Calculated properties

RPBE predicts that a two-dimensional (2D) nanosheet of MoNbS4 has a density of states within about 0.2 eV of the Fermi level of 0.488 states/eV per atom.
r2SCAN meta-GGA gives Ni2Na2CS (P4mm) (under biaxial strain of +2% in the (001) plane) a density of states within about 0.2 eV of the Fermi level of 0.396 states/eV per atom.
DFT (PBEsol) gives Zn2CdMg3O6 (Cm) ((001)-plane biaxial strain: +2.4%, cell clamped out of plane) an energy relative to the unstrained cell of 11.15 meV/atom and a mean in-plane stress, positive in tension of 6.152 GPa.
PBE+U gives Al4NiEu (P2_1/m) a lattice constant a of 4.169 Å, a lattice constant b of 6.575 Å, a lattice constant c of 8.223 Å and a β of the conventional cell of 104.4 °.
DFT (PBEsol) predicts that PtGe (F-43m) (on the lattice of SnGe) has a density of states within about 0.2 eV of the Fermi level of 0.605 states/eV per atom and a mean Fermi velocity of 6.441 10⁵ m/s.
DFT-LDA predicts that TiZrCa2O4S2 (I4mm) (remark: without LO-TO splitting) has a highest zone-center phonon frequency of 787 cm⁻¹.
r2SCAN meta-GGA gives NiCoRu2 (P3m1) (fixed Ru2IrNi cell) a net magnetic moment of 0.67 μB per atom.
GFN1-xTB (tight binding) predicts that ordered Hf0.25Ti0.75O2 (Cm) (under biaxial strain of +1.2% in the (010) plane) (remark: doubtful) has a hole mass (harmonic mean over directions) of 3.271 m_e.
As measured, Ag5Sr (P6/mmm) has a volume of 21.29 Å³/atom (diffraction). MS2 gives Ag5Sr (P6/mmm) a volume of 21.2 Å³ per atom.
rVV10 gives PtWSe4 (P2/m) a volume of 22.6 Å³ per atom.
revTPSS predicts that ordered TiSi0.625Ge0.375 (Cm) (pressurized to 2 GPa) has a volume of 14.8 Å³ per atom.
DFT (PBEsol) gives Zn3SSeTe (P3m1) (under biaxial strain of -1.5% in the (0001) plane) a lattice constant a of 3.967 Å, a lattice constant c of 9.966 Å, a density of 5.314 g/cm³, a mean distance to the nearest neighbour of 2.401 Å, a shortest distance from Te to its first shell of neighbours of 2.537 Å and a longest distance from Te to its first shell of neighbours of 2.619 Å.
DFT (PBEsol) gives PtAg3 (Pm-3m) a density of states within about 0.2 eV of the Fermi level of 0.299 states/eV per atom and a mean Fermi velocity of 8.209 10⁵ m/s.
In experiments on AlLaO3 (Pm-3m), the volume is 11.11 Å³/atom (diffraction). DFT (PBEsol) gives cubic AlLaO3 (Pm-3m) a volume of 10.8 Å³ per atom.
DFT (PBEsol) predicts that Cs3AlO3 (P21/c) (+3% shear strain between [100] and [010]) has a mean electron effective mass of 0.41 electron masses.
DFT (PBEsol) predicts that Fe17Sc2C3 (R-3m) (uniaxially strained by -1.2% along [0001]) has a mean transverse strain of 0.250 %.